{"formula": "NaSnP", "sg": "P63mc", "lab value": "band gap = 0.95 eV (powder, diffuse reflectance)", "xc": "HSE06@PBE", "theoretical band-gap energy [eV]": 1.11}
{"formula": "Al2GaIn3P6", "sg": "P3m1", "case": "neutral phosphorus vacancy defect (v_{P}) (site 3 of 6), calculated in a cell of 36 atoms", "xc": "PBEsol+D3(BJ)", "remark": "doubtful", "net spin magnetization integrated over the cell [Bohr magnetons]": 0.500, "largest local spin magnetic moment μ_spin [Bohr magnetons]": 0.034}
{"formula": "rocksalt NZr", "case": "tungsten substitutional on zirconium (W_{Zr}), 1 out of 16", "xc": "r2SCAN meta-GGA", "remark": "doubtful", "N(E) within ~0.4 eV of EF [states/eV per atom]": 0.316}
{"formula": "SSeSn2", "sg": "Pmc21", "case": "2D sheet, N = 3 layers", "xc": "rev-vdW-DF2", "remark": "doubtful", "valence band maximum below the vacuum level [eV]": 4.35}
{"formula": "Mn2PSbSe6", "sg": "R3", "case": "2D sheet, N = 2 layers", "xc": "rVV10", "N(E) within ~0.2 eV of EF [states/eV per atom]": 0.377, "spin polarisation in the vicinity of the Fermi level [%]": 90.13, "largest local spin magnetic moment μ_spin [Bohr magnetons]": 3.754}
{"formula": "As4S3Se3", "case": "2D sheet", "xc": "HSE06 hybrid DFT", "remark": "doubtful", "electron affinity [eV]": 3.53}
{"formula": "GeSiN2O", "sg": "P21", "case": "(100) surface, 4.8 Å film", "xc": "MACE-MPA-0 (machine-learned potential)", "surface energy σ [J/m2]": 1.51}
{"formula": "(010)-oriented FeB-type NiY surface", "case": "t_film = 4.1 Å", "xc": "DFT (PBEsol)", "remark": "doubtful", "work function Φ [eV]": 3.23}